Co (space group P4132) by PET-OMat-S (machine-learned potential) → volume 11.1 Å³/atom [experiment: Co (Fm-3m): volume = 11.17 Å³/atom (diffraction)]
Zr<sub>2</sub>PdPtGe<sub>2</sub> (space group Pmc2<sub>1</sub>, #26) by MACE-MPA-0 (machine-learned potential) → formation energy -0.96 eV/atom
Al<sub>2</sub>SeSCl<sub>2</sub> (space group Pm, #6), -1.2% uniaxial strain along [010] by r2SCAN+D4 → hole mass (harmonic mean over directions) 0.795 m_e, median energy of the optical transitions 8.106 eV
TiNi<sub>2</sub>Si<sub>3</sub> (space group I4/mmm, #139) by r²SCAN → density 5.195 g/cm³, mean distance to the nearest neighbour 2.299 Å, lattice constant a 3.712 Å, lattice constant c 23.15 Å, mean distance from the Ti site to its 16 nearest neighbours 2.900 Å
AsGaCl6 (space group R-3) by LDA (VWN) → calculated band gap 1.84 eV
Sr<sub>6</sub>Al<sub>2</sub>O (space group Fm-3m, #225) by MACE-MPA-0 (machine-learned potential) → volume 32.5 Å³/atom
Cu2ZnGeS2Se2 (space group C2, monoclinic) by HSE12 → calculated smallest direct gap 1.692 eV [experiment: Cu2ZnGeS2Se2 (alloy, I-4): band gap = 1.69 eV (film, external quantum efficiency edge)]
Pb2Cd2SSe3 (space group Cm) by BEEF-vdW → calculated band gap 0.61 eV
Pt5Cd (space group Cmmm) by WC → formation energy -0.14 eV/atom
SrMnSb2 (space group P4/nmm), +1.5% biaxial strain in the (001) plane by TPSS → magnetic moment 0.00 μB/atom
GeC (space group P3m1) by HSE06 → calculated band gap 2.74 eV
CsCl-type RuAl, +1.5% shear strain between [001] and [110] by r²SCAN → mean distance to the nearest neighbour 2.564 Å, shortest distance from Ru to its first shell of neighbours 2.564 Å, longest distance from Ru to its first shell of neighbours 2.601 Å
Mg6Te5Se (space group C2/m) by vdW-DF2 (remark: doubtful) → electron effective mass 0.21 m_e
Cd<sub>2</sub>GeSiAs<sub>4</sub> (space group P1, #1) by PET-OMat-S (machine-learned potential) → shear modulus (Hill average) 20.78 GPa, Young's modulus (Hill average) 54.82 GPa, Poisson's ratio (Hill average) 0.319, longitudinal speed of sound in a polycrystal 3.963 km/s, transverse speed of sound in a polycrystal 2.044 km/s, elastic Debye temperature 229.7 K
CdInBiTe (space group R3m, #160), on the lattice of CdInSbTe by PBEsol → mean distance to the nearest neighbour 2.815 Å, mean distance from the Bi site to its 4 nearest neighbours 2.827 Å
NbB (space group I41/amd), at 10 GPa by PBEsol+DMFT → calculated band gap 0.00 eV [experiment: NbB (B_f, Cmcm) at ambient pressure: band gap = 0 eV (a metal, no gap)]
Pd4InSn2Sb (space group Pmm2), on the lattice of Ni4InSn2Sb by PET-OMat-S (machine-learned potential) → bulk modulus 193 GPa
C<sub>44</sub>H<sub>34</sub>N<sub>2</sub>S<sub>6</sub> (space group P-1, #2) by rVV10 → bulk modulus 11 GPa
FeIrN<sub>4</sub> (space group P2<sub>1</sub>2<sub>1</sub>2, #18) by r²SCAN → formation energy 0.28 eV/atom
Ti<sub>5</sub>Se<sub>4</sub> (space group I4/m, #87) by r²SCAN → formation energy -1.19 eV/atom
Ga<sub>2</sub>InNAs<sub>2</sub> (space group P3m1, #156) by PET-OMat-S (machine-learned potential) → lowest optical phonon at the zone centre (negative if imaginary) 25.34 cm⁻¹
C<sub>8</sub>H<sub>18</sub>N<sub>4</sub>O<sub>6</sub> (space group P2<sub>1</sub>/c, #14) by N12 → calculated smallest direct gap 3.813 eV
V<sub>3</sub>IrNi<sub>3</sub>Si<sub>5</sub> (space group R3m, #160) by PBEsol+DMFT → largest lasting moment of a d shell in the paramagnet 0.683 μB, largest instantaneous moment of a d shell 2.033 μB, mass enhancement of the quasiparticles 1.522
Au<sub>2</sub>CuPbSe<sub>4</sub> (space group I-42m, #121) by PET-OMat-S (machine-learned potential) → elastic constant C44 14.36 GPa, Poisson's ratio (Hill average) 0.426, longitudinal speed of sound in a polycrystal 2.952 km/s, transverse speed of sound in a polycrystal 1.057 km/s, elastic Debye temperature 119.7 K